Calculated properties

[DFT-PBEsol] trigonal Ta₂CrV₂N₅ (space group P3m1), +0.5% uniaxial strain parallel to [0001]: lattice constant a = 2.812 Å, lattice constant c = 13.58 Å, density = 10.46 g/cm³, mean distance to the nearest neighbour = 2.091 Å, shortest distance from N to its first shell of neighbours = 2.051 Å, longest distance from N to its first shell of neighbours = 2.192 Å
[DFT-PBEsol] ScIn3B3 (space group R3m), +4.5% biaxial strain in the (0001) plane: lattice constant a = 9.019 Å, lattice constant c = 6.360 Å, density = 4.691 g/cm³, mean distance to the nearest neighbour = 2.053 Å, shortest distance from In to its first shell of neighbours = 2.294 Å, longest distance from In to its first shell of neighbours = 2.471 Å
[DFT-PBE] rhombohedral In₃ScO₆ (space group R3), (0001) plane strained biaxially by -3%: lattice constant a = 5.358 Å, lattice constant c = 15.17 Å, density = 6.414 g/cm³, mean distance to the nearest neighbour = 2.098 Å, shortest distance from Sc to its first shell of neighbours = 2.059 Å, longest distance from Sc to its first shell of neighbours = 2.199 Å
[DFT-PBEsol] In3Ga2AlN6 (space group P3m1), +1.5% uniaxial strain along [11-20]: lattice constant a = 3.342 Å, lattice constant c = 16.37 Å, density = 6.177 g/cm³, mean distance to the nearest neighbour = 2.005 Å, shortest distance from Ga to its first shell of neighbours = 1.928 Å, longest distance from Ga to its first shell of neighbours = 2.032 Å
[DFT-PBEsol] SiSn (space group P63mc), at 4 GPa: lattice constant a = 4.158 Å, lattice constant c = 20.40 Å, density = 4.789 g/cm³, mean distance to the nearest neighbour = 2.545 Å, shortest distance from Si to its first shell of neighbours = 2.543 Å, longest distance from Si to its first shell of neighbours = 2.561 Å
[DFT-PBEsol] tetragonal In₂PAs (space group P4̄m2), (001) plane strained biaxially by -0.5%: lattice constant a = 4.202 Å, lattice constant c = 6.003 Å, density = 5.256 g/cm³, mean distance to the nearest neighbour = 2.568 Å, shortest distance from In to its first shell of neighbours = 2.554 Å, longest distance from In to its first shell of neighbours = 2.611 Å
[DFT-PBE] CoCuSn2 (space group P-6m2): lattice constant a = 4.067 Å, lattice constant c = 10.15 Å, density = 8.221 g/cm³, mean distance to the nearest neighbour = 2.572 Å, shortest distance from Co to its first shell of neighbours = 2.454 Å, longest distance from Co to its first shell of neighbours = 2.649 Å
[DFT-PBE] Co5PdNi (space group Cm), -2% biaxial strain in the (001) plane: lattice constant a = 8.259 Å, lattice constant b = 2.503 Å, lattice constant c = 7.756 Å, density = 9.578 g/cm³, mean distance to the nearest neighbour = 2.475 Å, shortest distance from Pd to its first shell of neighbours = 2.503 Å
[PBE+U] orthorhombic ScCoF₅ (space group Cmcm): lattice constant a = 3.895 Å, lattice constant b = 10.37 Å, lattice constant c = 10.11 Å
[DFT-PBE] C54 TiSi₂, +3% uniaxial strain parallel to [001]: lattice constant a = 4.773 Å, lattice constant b = 8.254 Å, lattice constant c = 8.814 Å, density = 3.980 g/cm³, mean distance to the nearest neighbour = 2.589 Å, shortest distance from Si to its first shell of neighbours = 2.579 Å; vs lab value: TiSi2 (Fddd): a = 4.8, b = 8.27, c = 8.55 Å (quoted from Rosenkranz and Frommeyer, on the paper's own axes); unstrained TiSi2 (Fddd): density 4 g/cm³ (300 K)
[DFT-r2SCAN] orthorhombic PbPd₂O₃ (space group Cmmm), at 8 GPa: lattice constant a = 4.066 Å, lattice constant b = 12.22 Å, lattice constant c = 3.254 Å, density = 9.615 g/cm³, mean distance to the nearest neighbour = 2.115 Å, shortest distance from Pb to its first shell of neighbours = 2.604 Å
[DFT-r2SCAN] monoclinic CdSnSi₂O₆ (space group C2/c), (001) plane strained biaxially by -2.4%: lattice constant a = 10.40 Å, lattice constant b = 8.968 Å, lattice constant c = 5.499 Å, density = 5.121 g/cm³, mean distance to the nearest neighbour = 1.737 Å, shortest distance from Cd to its first shell of neighbours = 2.216 Å
[DFT-PBE] trigonal CdZnO₂ (space group P3m1): lattice constant a = 3.433 Å, lattice constant c = 17.02 Å, density = 6.019 g/cm³, mean distance to the nearest neighbour = 2.058 Å
[DFT-r2SCAN] tetragonal Ba₂ZrTiO₆ (space group P4/mmm), +0.8% uniaxial strain parallel to [110]: lattice constant a = 4.132 Å, lattice constant c = 8.156 Å, density = 6.078 g/cm³, mean distance to the nearest neighbour = 2.184 Å, shortest distance from O to its first shell of neighbours = 1.942 Å, longest distance from O to its first shell of neighbours = 2.136 Å
[PBE+D3(BJ)] trigonal WSnS₃Se (space group P3m1), (0001) plane strained biaxially by +2%: lattice constant a = 3.422 Å, lattice constant c = 12.18 Å, density = 6.422 g/cm³, mean distance to the nearest neighbour = 2.539 Å, shortest distance from W to its first shell of neighbours = 2.474 Å, longest distance from W to its first shell of neighbours = 2.474 Å
[DFT-PBE] orthorhombic Sr₂HfTiO₆ (space group Amm2), (100) plane strained biaxially by -3%: lattice constant a = 8.139 Å, lattice constant b = 5.603 Å, lattice constant c = 5.669 Å, density = 6.392 g/cm³, mean distance to the nearest neighbour = 2.088 Å, shortest distance from Sr to its first shell of neighbours = 2.698 Å